| Crystal | Symmetry | System | Theory | Remark | Result | measured |
|---|---|---|---|---|---|---|
| monoclinic Ga4AlAs5 | Cm, No. 8 | As_{i}^{0}, 30-atom cell, from the pure elements | DFT (PBE) | doubtful: it includes the strain energy of another functional's geometry | formation enthalpy 3.97 eV | - |
| tetragonal BiOBr | P4/nmm | - | PBE+D3(BJ) | - | mean electronic dielectric constant ε_∞ 6.722; direction-averaged n(0) 2.593; birefringence (n_e − n_o) -0.382 | BiOBr (layered BiOBr, P4/nmm): refractive index 2.2 (nanostructure, at 1550 nm, in the basal plane, spectral ellipsometry) |
| CdTe (cadmium telluride) | - | (110) film, about 9 Å thick | DFT (PBEsol) | - | ionization potential 5.28 eV | - |
| tetragonal AlBN2 | P-4m2, No. 115 | In_{Al}, 1 in 8 | LAK | - | theoretical largest energy gap near the Fermi level 3.985 eV; theoretical energy of the lowest unoccupied state relative to the highest occupied state 3.985 eV | - |
| tetragonal TiVO4 | I-4m2, No. 119 | - | PET-OMat-S (machine-learned potential) | without LO-TO splitting | ω_max(Γ) 597 cm-1 | - |
| ThCr2Si2-type BaRh2As2 | - | - | rev-vdW-DF2 | - | volume per atom 21.8 Å³/atom | - |
| Co3NiSi8 | Pm-3m | - | WC | - | N(E) within ~0.4 eV of E_F 0.280 states/eV per atom | - |
| W2S3Se | - | neutral Se-on-S antisite (site 3 of 3) in a sheet, 36-atom cell | HSE06@PBE | doubtful | ionization potential 5.55 eV | - |